Formula; Symmetry; System; Functional; Remark; Result; expt.
Ag3Mg2TaO6; C2/m; -; r²SCAN; -; net moment 0.0 μB/atom; -
Ca2Ni17; R-3m; elements: metals; r²SCAN; -; energy of the cheapest swap of two unlike atoms 2.09 eV; -
SrPbS2; P4/mmm; (001) surface; r2SCAN+rVV10; -; surface energy 0.5 J/m2; -
LiNiAl2; P4/mmm; -; RPA on RPBE's orbitals, for r2SCAN's lowest face; -; surface energy by the RPA 1.15 J/m²; -
Th3Cu3Be2Si; P-62m; -; r²SCAN; -; "largest atomic moment 0.11 μB; magnetisation 0.08 T; size of the spin polarisation at Fermi level 10 %"; -
tetragonal lithium manganese dioxide; I4_1/amd; -; r2SCANh; -; volume 9 Å³/atom; volume = 9.22 Å³/atom (diffraction)
PrNiB; P4/nmm; interstitial H; r²SCAN; in a cell of 12 atoms; "binding energy of one added H atom 0.75 eV; volume that one added H atom takes up -3.3 Å³"; -
Ta4CN3; R3m; -; r²SCAN; -; volume 11 Å³/atom; -
Li2FeAlO4; C2221; -; r2SCANh; -; net moment 0.0 μB/atom; -
Mn4ScN5; C2/m; (201) surface; r²SCAN; -; work function 3.6 eV; -
NbMnSi; P-62m; -; HSE; the magnetic order is undecided; "largest atomic moment 3.67 μB; magnetisation 0.85 T; lead of parallel spins over the best other order 34 meV per magnetic atom"; -
Pd5Hg2In4; I4/mmm; (001) surface, slab: large; r²SCAN; -; "adsorption energy of O by r2SCAN 1.85 eV; adsorption energy of OOH by r2SCAN 3.76 eV; adsorption energy of O less that of OOH by r2SCAN -1.91 eV"; -
barium trititanate (BaTi3O7); C2/m; (40-1) face; r²SCAN; may be polar; surface energy 1.3 J/m2; -
aluminium orthoborate (AlBO3); C2/c; chlorine at an interstitial site; r2SCAN+rVV10, against HSE06's band edges; -; "defect's donor level, below the conduction-band bottom 4.97 eV; defect's acceptor level, above the valence-band top 3.67 eV; defect's deepest level, from the nearer band edge 3.67 eV"; -
ordered SiSe0.5S1.5; P4_2/nmc; -; r2SCAN+rVV10; -; "density 2.76 g/cm³; energy above competing phases 30 meV/atom; cohesive energy 4.25 eV/atom"; -
Ga2Al4O9; P-3c1; -; DD-RSH-CAM with spin-orbit coupling; -; calculated band gap 8.4 eV; -